Within SCAN+rVV10, HfTiAg3 in P4mm, #99 is found to have a magnetization M of 0.07 μ_B/atom.

Within rVV10, C2H4N2NiSe4 in P21/c, #14 is found to have an E_f of 0.01 eV/atom.

Within PBEsol, FeCuO3 in R-3, #148 is found to have a magnetization M of 0.00 μ_B/atom.

NbFePd4 in Cmmm, #65 was studied in PBEsol+DMFT, where its maximum PM-phase persistent d-shell moment equals 1.987 μ_B and its max. d-shell μ_inst equals 2.437 μ_B.

UFe3B2 in P6/mmm, #191 was studied in CHGNet 0.3.0 (machine-learned potential) (remark: without LO-TO splitting), where its highest-frequency Γ mode without LO–TO splitting equals 503 cm⁻¹.

Ti6C5S in C2/m was studied in PBEsol, where its mean atomic volume equals 10.7 A^3/atom.

Within PET-OMAD-S (machine-learned potential), ZrTi5AlAs2 in Amm2, #38 is found to have a mean atomic volume of 16.8 A^3/atom.

Within LDA (VWN), Bi4Te2S in R-3m is found to have a theoretical band gap of 0.00 eV.

HfGeSi2O8 in P3, #143 (ε_biax = +1.6% in the (0001) plane, all other strains zero) was studied in PBEsol (remark: doubtful), where its harmonic mean of the directional hole effective masses equals 2.358 m_0.

Within r²SCAN+rVV10, In4Al3P6Sb in R3m, #160 is found to have an E_f of -0.41 eV/atom.

Within rev-vdW-DF2, Al2B5N4As3 in R3m is found to have a DOS within ~0.4 eV of EF of 0.120 states/eV per atom.

Within rVV10, C4H4TlI3N2 in P-1 (-1.5% uniaxial strain along [010]) is found to have a theoretical band gap of 1.39 eV.

CoFe in P-3m1, #164 was studied in EAM (force field), where its mean atomic volume equals 11.4 A^3/atom. In experiments on CoFe (Pm-3m), the volume is 11.66 Å³/atom (diffraction).

Within HSE06, K4NiPdS4 in C2/m, #12 is found to have a S-site bond length averaged over the 2 nearest neighbours of 2.309 Å.

Within PET-OMat-S (machine-learned potential), TiAl5TaRe2 in Cm, #8 is found to have a GH of 62.48 GPa, a Hill-averaged Young's modulus of 164.5 GPa, a νH of 0.316, a longitudinal wave velocity of the polycrystalline aggregate of 5.148 km/s, a transverse wave speed cT in a polycrystalline solid of 2.668 km/s and a θD from elastic constants of 356.8 K.

Within rev-vdW-DF2, Ti3VSe8 in P-3m1, #164 is found to have a mean atomic volume of 21.0 A^3/atom.